First-principles data

compound & space group & system & method & theoretical bandgap energy [eV] & lab value \\
\hline
K2ReH9 (potassium enneahydridorhenate) & P-62m & on the r2SCAN structure & G₀W₀@r²SCAN & 7.95 & - \\
SrCrO4 & P21/c & - & HSEsol & 4.43 & band gap 2.44 eV \\
zircon-type ytterbium vanadate & - & - & HSE06 hybrid DFT & 4.51 & optical gap 3.79 eV (at an unstated temperature, by optical absorption, on a single crystal) \\
MoO7TeZn2 & P2_1 & - & vdW-DF-cx & 3.29 & - \\
CaZnOS (calcium zinc oxysulfide) & P6_3mc & on the r2SCAN structure & G₀W₀@r²SCAN & 4.56 & band gap 4.27 eV (powder, diffuse reflectance) \\
Na2Te (disodium telluride) & Fm-3m & on the r2SCAN+rVV10 structure & r²SCANh & 3.18 & - \\
AgCs2F4 & Cmce & on the r2SCAN structure & r²SCAN0 & 3.73 & AgCs2F4 (phase not stated): optical gap 2.2 eV (charge-transfer absorption, optical absorption) \\
YCd4O(BO3)3 & Cm & on the r2SCAN structure & QSGW & 5.80 & - \\